- Ca2(C2O4)Cl2·2H2O [C2/m]: r2SCAN (remark: without LO-TO splitting) highest-frequency Γ mode without LO–TO splitting 3480 cm^-1 [expt.: highest zone-centre phonon 3351 cm⁻¹ (powder, FTIR in KBr pellet)]
- chalcostibite-type copper antimony diselenide: r²SCAN+rVV10 (remark: without LO-TO splitting) highest-frequency Γ mode without LO–TO splitting 224 cm^-1 [expt.: CuSbSe2 (Pnma): highest zone-centre phonon 223.1 cm⁻¹ (film, far-infrared FTIR)]
- Li₂TaO₃ [Immm, No. 71]: r2SCAN NN Ta–O separation 2.00 Å, NN Li–O separation 2.02 Å
- antifluorite Mg2Ge [Fm-3m]: r2SCAN average on-site IFC (Mg) 73 N/m, average on-site IFC (Ge) 111 N/m
- calcium tantalum oxynitride [Pmc2₁, No. 26], temp. 600 K: r2SCAN cubic force at classical thermal amplitudes (% of harmonic) 19, four-phonon scattering as a percentage of all scattering of heat-carrying phonons 13, percentage contribution of tunneling to thermal conductivity 37
- NaTl-type LiGa: r2SCAN (remark: Its bands change steeply within kT of the Fermi level, as in a semimetal, so the values depend strongly on where the functional puts the bands' edges) TCR at 300 K 0.36 % per K, ρ(77 K) 6.0 μΩ cm, resistivity of a 8 nm nanowire along the most favorable of the three axes at 300 K 180 μΩ cm, current-weighted electron mean free path at 300 K 51 nm, Drude momentum relaxation time at 300 K 33 fs, Wiedemann–Franz estimate of κe at T = 300 K 20 W/(m·K)
- La3O3S [R-3]: r2SCAN Δa/a (%) per 1% ΔV/V 0.29, percentage change in lattice constant c for a volume change of 1% 0.42
- La₂YB₁₀O₁₉ [C2, No. 5]: PBEsol (remark: signs depend on the cell's orientation) piezoelectric strain tensor component d34 4.2 pC/N, piezoelectric strain tensor component d36 -0.2 pC/N
- Ga₂AlTe₃ [C2/m, No. 12]: r²SCAN and r²SCAN+rVV10 frequency of the highest polar LO mode 302 cm^-1
- In2Ga3As3S3 [Pmm2]: r²SCAN+rVV10 vibrational Helmholtz free energy at 50 K 34 meV/atom, vibrational Helmholtz free energy at 100 K 30 meV/atom, vibrational Helmholtz free energy at 200 K 10 meV/atom, vibrational Helmholtz free energy at 298 K -19 meV/atom, vibrational Helmholtz free energy at 600 K -152 meV/atom, vibrational Helmholtz free energy at 1000 K -388 meV/atom
- Ba₂Ag₂ThSe₅ [C2/m, No. 12]: r²SCAN+rVV10 vibrational Helmholtz free energy at 50 K 19 meV/atom, vibrational Helmholtz free energy at 100 K 11 meV/atom, vibrational Helmholtz free energy at 200 K -18 meV/atom, vibrational Helmholtz free energy at 298 K -59 meV/atom, vibrational Helmholtz free energy at 600 K -228 meV/atom, vibrational Helmholtz free energy at 1000 K -513 meV/atom
- AgCu₂PS₄ [I4̄2m, No. 121]: r2SCAN computed band-gap energy 1.63 eV